Calculated properties

According to r2SCAN+SOC, Au3Si (space group P63/mmc) has a volume of 17.3 A^3/atom.

In the lab, unstrained BaSi2 (P6/mmm) shows a volume of 26.87 Å³/atom (diffraction). According to AM05, BaSi2 (space group P6/mmm) (+1% uniaxial strain along [11-20]) has a volume of 24.4 A^3/atom.

At the r2SCAN meta-GGA level, tetragonal Y6Pb3O2 (space group I4/mmm, #139) shows a volume of 24.8 A^3/atom.

According to AM05, AlBAs2 (space group P-4m2) has a volume of 18.0 A^3/atom.

At the r2SCAN+D3(BJ) level, trigonal In4Al2AsSb5 (space group P3m1, #156) (biaxially strained by +2% in the (0001) plane) shows a volume of 32.5 A^3/atom.

When Ti2N (P42/mnm) is measured, the volume is 12.37 Å³/atom (diffraction). According to WC, ε-Ti2N (space group P42/mnm) has a volume of 12.2 A^3/atom.

According to MACE-MPA-0 (machine-learned potential), cubic CuZn3Te4 (space group P-43m, #215) (biaxially strained by -2% in the (110) plane) has a volume of 28.6 A^3/atom.

At the r2SCAN meta-GGA level, Sn5Te (space group C2/m) shows a volume of 27.6 A^3/atom.

Experimentally, NaLiSO4 (P31c) has a volume of 11.83 Å³/atom (296 K, diffraction). At the MACE-MPA-0 (machine-learned potential) level, tetragonal NaLiSO4 (lithium sodium sulfate) (space group I-4, #82) shows a volume of 14.2 A^3/atom.

At the r2SCAN meta-GGA level, tetragonal ordered BaMg0.75Zn0.25Ge (space group I-42m, #121) shows a volume of 28.1 A^3/atom.

At the r2SCAN meta-GGA level, tetragonal Li5PO (space group P4/mmm, #123) shows a volume of 11.1 A^3/atom.

According to r2SCAN meta-GGA, hexagonal ordered Hf2Ga0.5Al0.5N (space group P-6m2, #187) has a volume of 15.5 A^3/atom.